DFT results

Task: estimate the r2SCAN result for YCuSn (P63mc).
Answer: mean atomic volume 21.5 A^3/atom

Q: What does PBEsol give for orthorhombic B4NbTi2 (Pmm2, no. 25)?
A: The mean atomic volume is 9.7 A^3/atom.

Task: estimate the r2SCAN+rVV10 result for orthorhombic AgBiCdSe3 (Imm2, no. 44).
Answer: mean atomic volume 23.9 A^3/atom

Q: What does r2SCAN+rVV10 give for monoclinic Hg3IO (C2/m, no. 12)?
A: The mean atomic volume is 28.3 A^3/atom.

Q: What does r2SCAN give for orthorhombic Na2BeCl4 (sodium tetrachloroberyllate) (Pmn2_1, no. 31)?
A: The mean atomic volume is 26.9 A^3/atom.

Q: What does HSE06 give for Ba(N3)2 (C2/m)?
A: The mean atomic volume is 18.3 A^3/atom.

Q: What does r2SCAN give for rhombohedral As2CaCu4 (R-3m, no. 166)?
A: The mean atomic volume is 15.8 A^3/atom.

Q: What does r2SCAN+rVV10 give for monoclinic C2N2O (Cm, no. 8)?
A: The mean atomic volume is 11.1 A^3/atom.

Q: What does r2SCAN give for Pb2NbW2O8 (Pmmm)?
A: The mean atomic volume is 14.1 A^3/atom.

Task: estimate the r2SCAN result for orthorhombic BCsO4Ti (Imm2, no. 44).
Answer: mean atomic volume 15.2 A^3/atom

Task: estimate the r2SCAN+D4 result for rhombohedral N2ZnZr (R-3m, no. 166).
Answer: mean atomic volume 11.7 A^3/atom

Q: What does r2SCAN give for orthorhombic AsNbO6Rb2 (C222_1, no. 20)?
A: The mean atomic volume is 17.7 A^3/atom.

Task: estimate the r2SCAN+rVV10 result for hexagonal Hg3Li3Na2 (P6_3/mcm, no. 193).
Answer: mean atomic volume 22.0 A^3/atom

Task: estimate the r2SCAN+rVV10 result for KGe5P7 (Pmc21).
Answer: mean atomic volume 26.1 A^3/atom

Task: estimate the r2SCAN result for NiAs-type CuSn.
Answer: mean atomic volume 18.6 A^3/atom
As measured, CuSn (P63/mmc) has a volume of 19.33 Å³/atom (diffraction).

Task: estimate the r2SCAN+rVV10 result for orthorhombic F4In2OTi (Pnma, no. 62).
Answer: mean atomic volume 16.0 A^3/atom

Task: estimate the r2SCAN+rVV10 result for Tl3TaTeS3 (R3m).
Answer: mean atomic volume 30.4 A^3/atom

Q: What does r2SCAN+rVV10 give for Rb2(IO3)(NO3) (Pmn21)?
A: The mean atomic volume is 17.0 A^3/atom.

Task: estimate the r2SCAN result for hexagonal Hg2Yb (P6/mmm, no. 191).
Answer: mean atomic volume 24.3 A^3/atom
In experiments on Hg2Yb (P-3m1), the volume is 24.45 Å³/atom (diffraction).

Task: estimate the r2SCAN result for orthorhombic AuSr (Cmcm, no. 63).
Answer: mean atomic volume 29.4 A^3/atom
Experiment gives AuSr (P21/m) a volume of 29.10 Å³/atom (diffraction).

Q: What does optB86b-vdW give for tetragonal Ag2Cl2O4Sr3 (I4/mmm, no. 139)?
A: The mean atomic volume is 17.4 A^3/atom.

Task: estimate the r2SCAN+rVV10 result for orthorhombic AuCa (Cmcm, no. 63).
Answer: mean atomic volume 24.8 A^3/atom

Task: estimate the r2SCAN+rVV10 result for orthorhombic RbScTe3Zn (Cmcm, no. 63).
Answer: mean atomic volume 31.8 A^3/atom

Task: estimate the r2SCAN result for orthorhombic B3Ir2Lu3Ni4 (C222, no. 21).
Answer: mean atomic volume 13.6 A^3/atom

Task: estimate the r2SCAN+rVV10 result for triclinic BeGa2I4 (P1, no. 1).
Answer: mean atomic volume 37.1 A^3/atom

Task: estimate the PBEsol result for titanium tin carbide MAX phase (P6_3/mmc, no. 194).
Answer: mean atomic volume 14.5 A^3/atom

Task: estimate the r2SCAN+rVV10 result for monoclinic Ca2I3InS2 (C2/m, no. 12).
Answer: mean atomic volume 34.2 A^3/atom

Task: estimate the r2SCAN result for elpasolite CoF6KRb2.
Answer: mean atomic volume 16.3 A^3/atom

Task: estimate the HSE06 result for Ag4P2S7 (C2/c).
Answer: mean atomic volume 22.1 A^3/atom
In the lab, it shows a volume of 21.02 Å³/atom (diffraction).

Q: What does PBE give for cubic AlBeLiPd (F-43m, no. 216)?
A: The mean atomic volume is 12.7 A^3/atom.

Task: estimate the r2SCAN result for YAG (Y3Al5O12) (Ia-3d).
Answer: mean atomic volume 10.8 A^3/atom
Measurements on it find a volume of 10.80 Å³/atom (293 K, diffraction).

Q: What does r2SCAN+rVV10 give for Rb2O2H(OH)·H2O (Pm)?
A: The mean atomic volume is 13.4 A^3/atom.